Simulation summary

| Compound | Space group | System | Method | Remark | Result | measured |
|---|---|---|---|---|---|---|
| CrPCl | P3m1 | isolated sheet, 1 layer | LDA | - | cleavage energy Ecl 0.40 J/m^2 | - |
| Bi₃SbSe₂Te₄ | Cm | neutral vacant Se site (VSe) (site 1 of 2), 30-atom cell | HSE06@PBE | - | theoretical maximum gap around the Fermi energy 0.437 eV; theoretical E_LUMO − E_HOMO 0.437 eV | - |
| In₂Hf₂O₇ | C2/m | - | GGA-PBEsol | - | harmonic mean of the directional hole effective masses 2.153 m_0 | - |
| fluorite-type LuH2 | Fm-3m | (111) surface, 5.8 Å film | revPBE | doubtful: it includes the strain energy of another functional's geometry | surface energy 0.77 J/m^2 | - |
| MnP-type nickel germanide(001) slab | - | 5.8 Å film | GGA-PBE | - | surface energy 1.27 J/m^2 | - |
| ε-indium monoselenide | - | - | HSE06@PBE | - | theoretical maximum gap around the Fermi energy 0.894 eV; theoretical E_LUMO − E_HOMO 0.894 eV | band gap = 1.31 eV (4 K, near-band-edge photoluminescence peak) |
| AuYS₂(112̄0) slab | P3m1 | 11.0 Å film | r²SCAN | - | valence band maximum below the vacuum level 4.14 eV | - |
| LiI | - | (110) film, about 10 Å thick, with Cu for the outermost Li | LDA | - | electron affinity 4.51 eV | - |
| CuIn₂Al₃O₈ | P1 | Ga incorporated on the In sublattice (GaIn) (site 2 of 2), 1 in 4 | r²SCAN | doubtful: it includes the strain energy of another functional's geometry | substitution energy E_sub -0.65 eV | - |
| tantalum monoboride | - | (001)-oriented film, about 8 Å thick, with W for the outermost Ta | r²SCAN | - | theoretical E_gap 0.00 eV | - |
| FeNiAs4 | R-3m | - | GGA-PBEsol | - | lattice parameter along the a axis 4.089 Å; cell length c 19.39 Å | - |
| tantalum phosphide(112̄0) slab | P6̄m2 | 6.6 Å film | PET-OMAD-S (machine-learned potential) | - | surface energy 2.57 J/m^2 | - |
| BaSrCuO₃(010) slab | Imm2 | 4.0 Å film | GGA-PBE | - | vacuum work function 2.68 eV | - |
| delafossite CuRhO₂ | R3̄m | Zn incorporated on the Cu sublattice (ZnCu), 1 in 7 | GGA-PBEsol | - | lattice parameter along the a axis 3.079 Å; cell length c 17.00 Å; average distance from the dopant site to its 2 nearest neighbors 1.922 Å; relative variation of the volume per atom 0.838 % | - |
| LiBi2 | Cmcm | (010) surface, 22.9 Å film | GGA-PBEsol | - | average DOS within approximately ±0.2 eV of the Fermi level 0.366 states/eV per atom | - |
| InGa₂AlAs₄(112̄0) slab | R3m | 8.3 Å film | GGA-PBE | - | electron affinity 3.90 eV | - |
| W₂MoS₄Se₂ | Cm | isolated sheet, 1 layer | HSE06@PBE | - | theoretical E_gap 2.33 eV | - |
| lithium gallium oxide(001) slab | I4₁/amd | 4.3 Å film | r²SCAN | doubtful: it includes the strain energy of another functional's geometry | surface energy 1.27 J/m^2 | - |
| Ga₂SeS | R3m | isolated sheet, 2 layers | LDA | doubtful | electron affinity 4.49 eV | - |
| stannic oxide | P6₃mc | isolated sheet, 3 layers | LDA | doubtful | electron affinity 6.96 eV | SnO2 (P42/mnm): electron affinity = 4.3 eV |
| MoWV₂O₈ | P1 | - | vdW-DF2 | - | theoretical E_gap 0.00 eV | - |
| rock salt zinc(II) oxide | - | neutral vacant O site (VO), 32-atom cell | WC | - | theoretical maximum gap around the Fermi energy 1.244 eV; theoretical E_LUMO − E_HOMO 1.244 eV | undoped ZnO (P63mc): band gap = 3.4 eV (298 K) |
| In₃P₂As | P3m1 | - | LAK | - | theoretical maximum gap around the Fermi energy 0.941 eV; theoretical E_LUMO − E_HOMO 0.941 eV | - |
| In₂GaPAs₂ | Imm2 | - | GGA-PBE | - | E_form -0.26 eV atom⁻¹ | - |